{"formula": "IrGe4 (iridium germanide)", "sg": "P3_121, no. 152", "case": "substitutional antimony on the iridium site, sublattice concentration 1/6", "xc": "optPBE-vdW", "N(E) within ~0.4 eV of EF [states/eV per atom]": 0.305}
{"formula": "Y2PdGa intermetallic", "sg": "P4/mmm, no. 123", "case": "(110)-oriented surface, 9.9 Å thick layer", "xc": "HISS", "remark": "doubtful: it includes the strain energy of another functional's geometry", "surface energy [J/m²]": 1.1}
{"formula": "Au2AgSn4 intermetallic", "sg": "R-3m, no. 166", "case": "(10-11)-oriented surface, 7.8 Å thick layer", "xc": "DFT (r2SCAN)", "WF [eV]": 4.2}
{"formula": "SrMo8C9 (strontium molybdenum carbide)", "sg": "R3m, no. 160", "case": "dopants on mutually distant sites", "xc": "AM05", "N(E) within ~0.4 eV of EF [states/eV per atom]": 0.490}
{"formula": "ScAu2AgGa2 intermetallic", "sg": "P-3m1, no. 164", "case": "(11-20)-oriented surface, 8.9 Å thick layer", "xc": "r²SCAN+SOC", "N(E) within ~0.2 eV of EF [states/eV per atom]": 0.473}
{"formula": "distrontium stannate", "sg": "P4_2/ncm, no. 138", "case": "substitutional molybdenum on the tin site, sublattice concentration 1/4", "experimental value": "undoped Sr2SnO4 (Cmce): optical gap = 4.6 eV (roughly, at an unstated temperature, by optical absorption)", "xc": "DFT (LDA)", "theoretical max. energy gap near EF [eV]": 2.412, "theoretical energy of the lowest unoccupied state relative to the highest occupied state [eV]": 0.000}
{"formula": "Ti8Ir2Ga", "sg": "C2/m", "xc": "MACE-MPA-0 (machine-learned potential)", "remark": "without LO-TO splitting", "top zone-centre optical mode [cm-1]": 249}
{"formula": "Al1 O6 Sb2 Sc1", "sg": "R3m, no. 160", "xc": "DFT (PBEsol)", "static dielectric constant ε0": 15}
{"formula": "ErHCl", "sg": "R-3m", "case": "sheet, 1 layer", "xc": "r²SCAN+D3(BJ)", "remark": "doubtful", "WF [eV]": 4.0}
{"formula": "double perovskite Sr2CeIrO6", "xc": "hybrid DFT (HSE06)", "net magnetization [μ_B/atom]": 0.1}
{"formula": "Rh2Al5 intermetallic", "sg": "P6_3/mmc, no. 194", "case": "substitutional tungsten on the rhodium site (12-fold site), sublattice concentration 1/8", "xc": "hybrid DFT (HSE06)", "N(E) within ~0.4 eV of EF [states/eV per atom]": 0.244}
{"formula": "SnSi5 (tin silicide)", "sg": "Cmc2_1, no. 36", "xc": "DFT (LDA)", "N(E) within ~0.4 eV of EF [states/eV per atom]": 0.075}
{"formula": "CaZn2Sb2 (calcium zinc antimonide)", "sg": "Amm2, no. 38", "experimental value": "CaZn2Sb2 (P-3m1): band gap = 0.26 eV (polycrystal, thermal gap from the Seebeck maximum)", "xc": "optPBE-vdW", "theoretical electronic band gap [eV]": 0.0}
{"formula": "As3 Ge1 La6 S2", "sg": "P-1, no. 2", "case": "substitutional phosphorus on the arsenic site (site 2 of 2), sublattice concentration 1/9", "xc": "DFT (r2SCAN)", "a [Å]": 4.326, "b [Å]": 8.652, "cell length c [Å]": 9.659, "average nearest-neighbor distance at the 6-coordinate dopant site [Å]": 3.024, "relative change in volume per atom [%]": -0.335}
{"formula": "Au6Sn3Bi", "sg": "Cmc21", "xc": "DFT (LDA)", "N(E) within ~0.4 eV of EF [states/eV per atom]": 0.344}
{"formula": "VPd5Au2 intermetallic", "sg": "I4/mmm, no. 139", "case": "neutral palladium-on-vanadium antisite, 32-atom host supercell", "xc": "r²SCAN+D3(BJ)", "remark": "doubtful: a missing or small moment may come from starting with too little spin, or none", "N(E) within ~0.4 eV of EF [states/eV per atom]": 0.814}